We ran SevenNet-l3i5 (machine-learned potential) on KB2AsO6 [R-3] and found that its volume is 11.9 Å³/atom.
When Cu₂AuPtPd [Cm, #8] (pressurized to 2.5 GPa) is calculated with rev-vdW-DF2, the average DOS within approximately ±0.2 eV of the Fermi level is 0.435 states/eV per atom.
When InScYN₃ [P3m1, #156] (-1% biaxial strain parallel to (0001)) is calculated with HSE06, the calculated Eg^dir is 3.056 eV.
When AgYAs [P6₃/mmc, #194] is calculated with r2SCAN+rVV10, the heat of formation is -0.78 eV per atom.
We ran HSE06 on Zn₂HgMgO₄ [Pmm2, #25] and found that its calculated Eg^dir is 1.510 eV.
We ran GAM on AlGaCuNi [F-43m, #216] and found that its calculated energy band gap is 0.00 eV.
When Mo₂Si [I4/mcm, #140] is calculated with HSE06, the volume is 14.2 Å³/atom.
When CdRbSbBr₃Cl₃ [P1, #1] is calculated with r²SCAN, the unit cell dimension a is 7.031 Å, the unit-cell parameter b is 7.062 Å, the unit cell dimension c is 7.367 Å, the ρ_calc is 3.476 g/cc, the mean NN distance is 2.763 Å and the smallest first-neighbour distance of antimony is 2.660 Å.
We ran GGA-PBEsol on NiLiBr₄ [I-4, #82] and found that its heat of formation is -0.72 eV per atom.
When CoNbSi [P-62m, #189] is calculated with GGA-PBEsol, the lowest q = 0 optical phonon frequency ν_opt (minus sign if imaginary) is 108.8 cm^-1.
We ran HSE06 on CsCl-type cobalt monosilicide (-0.75% biaxial strain parallel to (001)) (remark: without LO-TO splitting) and found that its highest optical phonon frequency at Γ is 284 cm^-1. In experiments on unstrained CoSi (B20 cubic, P213), the highest zone-centre phonon is 423.4 cm⁻¹ (single crystal, 40 K, inelastic neutron scattering).
We ran r²SCAN on Rh₂MgCaN₂ [Fmmm, #69] and found that its volume is 14.4 Å³/atom.
When Zr₂S₂SeTe [P3m1, #156] (+0.5% biaxial strain parallel to (0001)) is calculated with r2SCAN+D3(BJ), the lowest q = 0 optical phonon frequency ν_opt (minus sign if imaginary) is 26.02 cm^-1.
When Zn₇SeS₅Te [Cm, #8] is calculated with r2SCAN+D3(BJ)-ATM, the heat of formation is -0.91 eV per atom.
When Nb₃C₂ [P-3m1, #164] is calculated with r²SCAN, the (ρλ)_c is 18.58 10⁻¹⁶ Ω m².
When delafossite silver aluminum oxide [R-3m, #166] (uniaxially strained by -0.75% along [1-100]) is calculated with HSE06, the calculated energy band gap is 2.75 eV. Measurements on unstrained AgAlO2 (R-3m) find an optical gap of 3.6 eV (powder, diffuse reflectance).
We ran PET-OMAD-S (machine-learned potential) on CaBa [Pm-3m, #221] and found that its single-crystal elastic constant C11 is 11.97 GPa, its single-crystal elastic constant C12 is 12.86 GPa and its single-crystal elastic constant C44 is 8.04 GPa.
When AgPd₂V [Fmmm, #69] is calculated with PET-OMat-S (machine-learned potential), the Debye characteristic temperature from elastic data is 337.6 K.
We ran HSE06 on Ti₅Mg [P-6m2, #187] and found that its average DOS within approximately ±0.2 eV of the Fermi level is 0.531 states/eV per atom.
When SnV₆Ge [Pm-3, #200] is calculated with GGA-PBEsol, the polycrystalline longitudinal sound velocity is 5.804 km s⁻¹, the polycrystalline transverse sound velocity is 2.537 km s⁻¹ and the Debye characteristic temperature from elastic data is 355.1 K.
We ran evGW@r2SCAN on AlCd₃ScO₆ [R3m, #160] (pressurized to 16 GPa) and found that its calculated Eg^dir is 2.446 eV.
We ran rVV10 on Sn₂Ge₂STe₂Se [Pm, #6] and found that its volume is 29.1 Å³/atom.
When In₂Sn₂Te₅ [P-3m1, #164] is calculated with LDA+SOC, the average DOS within approximately ±0.2 eV of the Fermi level is 0.280 states/eV per atom.
When BaNiO₃ (barium nickelate) [Pm-3m, #221] is calculated with HSE06, the average DOS within approximately ±0.4 eV of the Fermi level is 0.317 states/eV per atom and the max. atomic spin moment ms is 1.245 μ_B.